Ga$_{5}$AlN$_{2}$P$_{4}$ (No. 156); GGA-PBEsol; elastic stiffness coefficient c$_{44}$ 47.84 GPa; Poisson's ratio ν$_{H}$ in the Hill approximation 0.279; Vickers hardness (empirical model) 7.753 GPa; aggregate compressional wave velocity V$_{P}$ 6.266 km/s; transverse wave speed c$_{T}$ in a polycrystalline solid 3.471 km/s; Debye temperature from elastic constants 446.6 K
Cu$_{4}$Si (No. 229); HISS; mean density of states in a window of roughly ±0.2 eV centred on E$_{F}$ 0.115 states/eV per atom
TaRuPtNi (No. 47); SCAN; mean density of states in a window of roughly ±0.2 eV centred on E$_{F}$ 0.759 states/eV per atom; average band velocity magnitude at E$_{F}$ 2.774 10⁵ m/s
TiPtSi (No. 189); GGA-PBEsol; bulk modulus B 205 GPa
InGaAlAs$_{3}$ (No. 20); HSE06 hybrid DFT; calculated electronic band gap 1.4 eV
AsGaO2S (P4mm); HSE06+D3; calculated smallest valence-to-conduction band gap at the same k-point 2.933 eV
K$_{2}$Na$_{2}$SeTe (No. 99); GGA-PBEsol; bulk modulus B 20 GPa
NbAs (No. 109), +1.2% (100) biaxial strain; HISS+SOC; volume 17 Å3/atom; vs experiment: unstrained NbAs (I41md): volume = 17.39 Å³/atom (diffraction)
CaO2 (C2/c); HSE06 hybrid DFT; calculated smallest valence-to-conduction band gap at the same k-point 5.210 eV
SnZrI$_{6}$ (No. 148); HSE06 hybrid DFT; calculated electronic band gap 1.7 eV
Al$_{2}$GaB$_{2}$P$_{5}$ (No. 8); GGA-PBEsol; Voigt–Reuss–Hill shear modulus 69.43 GPa; E$_{Hill}$ 170.9 GPa; maximum phonon frequency at Γ (simulation cell) 686.1 cm^-1; mixing energy relative to Al$_{3}$B$_{2}$P$_{5}$ and Ga$_{3}$B$_{2}$P$_{5}$ in the Imm2 structure -1.295 meV atom⁻¹; Poisson's ratio ν$_{H}$ in the Hill approximation 0.231; Vickers hardness (empirical model) 10.48 GPa
BaIrNiZn (No. 160); MACE-MPA-0 (machine-learned potential); ΔH$_{f}$ -0.2 eV/atom